DFT results

- Co₃Ga₅Sc₂ (Ibam), (001) facet: r²SCAN E_surf 1.58 J/m²
- Ag₁₁In₄Mg₉ (Cmmm): r²SCAN enthalpy of formation -0.15 eV per atom
- O₃SbTl (R3̄): optB86b-vdW total magnetic moment per atom 0.00 Bohr magnetons per atom
- BMgNaO₃ (C2/c): HSE average volume per atom 10.0 Å3/atom [measured: volume = 10.02 Å³/atom (295 K, diffraction)]
- BrF₃RbSb (P1̄): HSE06+D3 computed electronic band gap 4.80 eV
- AlGeNa (P4/nmm): r²SCAN enthalpy of formation -0.27 eV per atom
- Sc₂Si (Pnma): PBEsol, at 300 K with vibrations atomic volume at 300 K with phonon contributions (PBEsol) 19.17 Å3/atom
- CaGe₂Ru₂ (I4/mmm), start: r²SCAN: G0W0@r2SCAN Z(EF) from r2SCAN-based G0W0 0.66, G0W0 band narrowing at the Fermi level (r2SCAN starting point) 6 %, occupied quasiparticle bandwidth from one-shot GW on r2SCAN 5.29 eV
- Cu₂GeSTe₂ (Cmc2₁): Boltzmann equation in r2SCAN (remark: without scattering by electrons) κL,max/κL,min (r2SCAN, 300 K) 1.16, lowest directional κL at 300 K (r2SCAN) 3.55 W/m·K, Tr(κL)/3 at 300 K from DFT (r2SCAN) and the Boltzmann transport equation 3.87 W/m·K
- monoclinic AlGaO₃: HSE electronic dielectric constant 3.24, frequency of the lowest-lying optic mode at the zone centre 122 cm-1, maximum zone-center phonon frequency with LO-TO splitting 857 cm-1
- Sc4Se3S (R-3m): r2SCAN+rVV10 total magnetic moment per atom 0.00 Bohr magnetons per atom
- Al₂GaTe₃ (C2/m): HSE computed electronic band gap 2.05 eV
- As₃Ge₂Mg₂P (C2): r²SCAN mass per unit volume 3.89 g/cm^3, ΔE vs. competing phases 12 meV atom⁻¹, E_coh 3.26 eV per atom
- O₁₂Pb₅V₃ (P6₃/m): r²SCAN enthalpy of formation -2.00 eV per atom
- Rb3BP2 (C2/c): HSE06 with spin-orbit coupling where it matters, averaged at 300 K, over all directions direction-averaged hole mass from HSE06 2.66 m₀
- Ag₂AlBSe₄ (I4̄): strained cells' levels (r2SCAN, without spin-orbit coupling) CBM deformation potential E_def 6.1 eV
- As₂Cs₂Sn (Ibam): r2SCANh computed electronic band gap 1.75 eV
- Hg₂Sr₅ (C2/c): r²SCAN enthalpy of formation -0.36 eV per atom
- LuO₉Ta₃ (P2₁/m), temperature: 300: HSE phonon thermal conductivity along c at 300 K from Boltzmann transport calculations with the HSE06 hybrid functional 4.14 W/m·K
- CrI₃ (P6₃/mcm): r2SCAN+U+rVV10 total magnetic moment per atom 0.00 Bohr magnetons per atom [measured: CrI3 (BiI3 type, R-3): saturation moment per atom = 0.775 μB]
- HfO₂ (P4₂/nmc): HSE total magnetic moment per atom 0.00 Bohr magnetons per atom
- GaAl2N3 (Cm): Boltzmann equation in r2SCAN r2SCAN BTE coherent share of κ_lat at 300 K 0.10 %, κL anisotropy (max/min) at 300 K from the r²SCAN phonon BTE 1.48, lowest directional κL at 300 K (r2SCAN, phonon BTE) 105.81 W/m·K, average phonon linewidth-to-frequency ratio at 300 K from the Boltzmann transport equation with r2SCAN 0.26 %, orientationally averaged κ_lat at 300 K from r2SCAN 129.26 W/m·K
- weberite O₇Pb₂Sb₂ (Ima2): r2SCANh average volume per atom 14.0 Å3/atom [measured: volume = 13.93 Å³/atom (diffraction)]
- chalcopyrite As₂BeSi, temperature: 300, mass of: As, mass: 121.8: Boltzmann equation in r2SCAN+rVV10, with As's mass set to 121.8 off-diagonal share of the phonon thermal conductivity at 300 K from r2SCAN Boltzmann transport with one atomic species assigned a different mass 0.32 %, four-phonon scattering fraction for heat-carrying modes at 300 K from the Boltzmann transport equation with r2SCAN and an altered atomic mass for one element 17.1 %, phonon mean free path at 50% cumulative lattice thermal conductivity at 300 K (BTE, r2SCAN, one element's mass changed) 328.2 nm, a-axis lattice thermal conductivity κ_lat at 300 K with mass substitution on one element (r2SCAN, phonon BTE) 117.24 W/m·K, phonon thermal conductivity along the b axis at T = 300 K from r²SCAN Boltzmann transport calculations with the mass of one atomic species modified 117.24 W/m·K, κL along c at 300 K (r2SCAN BTE, mass of one atomic species changed) 118.01 W/m·K